Formula  Space group  Case  experiment  Theory  Remark  Result
InCa$_{3}$NSb$_{2}$  Immm, orthorhombic  -  -  HISS  -  DOS near E$_{F}$ (about ±0.4 eV) 0.045 states/eV per atom
InMg$_{2}$SbN$_{4}$  Pmn2$_{1}$, orthorhombic  -  -  vdW-DF2  -  calculated largest energy gap near the Fermi level 1.264 eV; calculated occupied-unoccupied gap 1.264 eV
Sn$_{2}$NbS$_{4}$Se$_{2}$  C2/m, monoclinic  free-standing 2D crystal, 2 layers  -  HISS  doubtful  workfunction 5.74 eV
TaGe2  P3212  Li substituting for Ge, 1 in 18  -  hybrid DFT (HSE06)  -  DOS near E$_{F}$ (about ±0.4 eV) 0.236 states/eV per atom
Ni$_{4}$Pd$_{2}$FeMn  P4/mmm, tetragonal  under +0.5% of biaxial strain in the (001) plane  -  DFT (PBEsol)  -  cell length a 3.660 Å; c lattice constant 7.159 Å
La$_{4}$Ge$_{2}$As  I$\bar{4}$2d, tetragonal  $\mathrm{Si_{As}}$ defect, 1 in 4  -  r2SCAN+SOC  -  DOS near E$_{F}$ (about ±0.4 eV) 0.672 states/eV per atom
AlAu$_{2}$Ba$_{6}$  Fmmm, orthorhombic  -  -  DFT (r2SCAN)  -  DOS near E$_{F}$ (about ±0.2 eV) 0.918 states/eV per atom
Al$_{3}$Ru$_{6}$NbTi$_{2}$  C2/m, monoclinic  neutral $\mathrm{V_{Ru}}$ defect (next to 4 Al, 2 Nb and 2 Ti), 24-atom cell, from the pure elements  -  r2SCAN+rVV10  doubtful: it includes the strain energy of another functional's geometry  formation energy E$_{f}$ 2.69 eV
In$_{2}$Ag$_{4}$Au$_{5}$  Pbam, orthorhombic  -  -  DFT (PBEsol)  -  lowest ω$_{opt}$(Γ) (< 0 if imaginary) 21.02 cm⁻¹
HgCdMg$_{2}$Te$_{4}$  P3m1, trigonal  $\mathrm{Ga_{Hg}}$ defect, 1 in 4  -  DFT (r2SCAN)  -  cell length a 4.622 Å; c lattice constant 14.95 Å; average bond length at the dopant site (4 nearest neighbors) 2.754 Å; per-atom volume change ΔV/V$_{0}$ -0.127 %
Y2MnNi4P3  P-4m2  Fe substituting for Mn, 1 in 4  -  DFT (PBEsol)  -  DOS near E$_{F}$ (about ±0.4 eV) 0.594 states/eV per atom; spin polarization P close to the Fermi level 5.56 %; net μ$_{spin}$ per cell 12.9 μ_B; maximum site-projected spin moment 2.893 μ_B
IrPTe  -  slab cut parallel to the (100) plane, about 10 Å thick (on the ordered crystal's own axes), with S for the outermost Te  -  DFT (r2SCAN)  -  DOS near E$_{F}$ (about ±0.2 eV) 0.362 states/eV per atom
cubic double perovskite TaAlSr$_{2}$O$_{6}$  -  $\mathrm{Cr_{Ta}}$ defect, 1 in 4  -  TM  doubtful: it includes the strain energy of another functional's geometry  ΔE$_{sub}$ 5.17 eV
(110)-oriented RuV$_{2}$Ta surface  F$\bar{4}$3m, cubic  6.5 Å film  -  DFT (r2SCAN)  -  DOS near E$_{F}$ (about ±0.2 eV) 1.125 states/eV per atom
PdCa$_{2}$O$_{4}$  Fd$\bar{3}$m, cubic  -  -  PBEsol+SOC  -  DOS near E$_{F}$ (about ±0.4 eV) 1.018 states/eV per atom
Zn$_{4}$IrSc$_{5}$  P4/mmm, tetragonal  -  -  r2SCAN+rVV10  -  volume per atom 17.9 Å3/atom
YIr3B2  P6/mmm  -  -  DFT (r2SCAN)  -  DOS near E$_{F}$ (about ±0.4 eV) 0.322 states/eV per atom; Hill-averaged shear modulus G$_{H}$ 139.6 GPa; modulus of elasticity (Hill average) 355.8 GPa; single-crystal elastic constant C11 484.5 GPa; single-crystal elastic constant C12 134.9 GPa; single-crystal elastic constant C13 193.5 GPa
Hf2Ir5Pt  Pbam  neutral H interstitial, 32-atom cell, from the pure elements  -  vdW-DF-cx  doubtful: it includes the strain energy of another functional's geometry  formation energy E$_{f}$ 0.15 eV
Co$_{3}$Ta  I4/mmm, tetragonal  -  -  HISS  -  net magnetic moment μ 1.00 Bohr magnetons per atom
Ruddlesden–Popper Ti$_{3}$Sr$_{4}$O$_{10}$  -  $\mathrm{In_{Sr}}$ defect (9-fold site), 12.5% In  Ti3Sr4O10 (I4/mmm): band gap = 3.39 eV (film, 49.3 nm, in the basal plane, ellipsometry and reflectivity)  hybrid DFT (HSE06)  -  calculated largest energy gap near the Fermi level 3.392 eV; calculated occupied-unoccupied gap 0.000 eV
(001)-oriented orthorhombic KCN surface  Pmmn, orthorhombic  10.5 Å film  -  DFT (PBEsol)  -  γ$_{surf}$ 0.31 J/m²
Sb2Se2Te  R-3m  V substituting for Sb, 1 in 14  -  N12-SX  doubtful  calculated largest energy gap near the Fermi level 0.854 eV; calculated occupied-unoccupied gap 0.854 eV
(010)-oriented V$_{2}$AlTiC$_{4}$ surface  C2/m, monoclinic  7.4 Å film  -  DFT (r2SCAN)  -  γ$_{surf}$ 3.19 J/m²
(010)-oriented NaO$_{3}$ surface  Imm2, orthorhombic  8.1 Å film  -  hybrid DFT (HSE06)  doubtful: it includes the strain energy of another functional's geometry  γ$_{surf}$ 0.53 J/m²